Computed values

1. Hg3S4Tl2 (C2/c, No. 15): DFT-r2SCAN cell volume per atom 26.9 Å3/atom; vs measured: volume 25.07 Å³/atom (293 K, diffraction)
2. double perovskite barium magnesium tungstate (Fm-3m, No. 225): MS2 cell volume per atom 13.2 Å3/atom; vs measured: volume 13.32 Å³/atom (diffraction)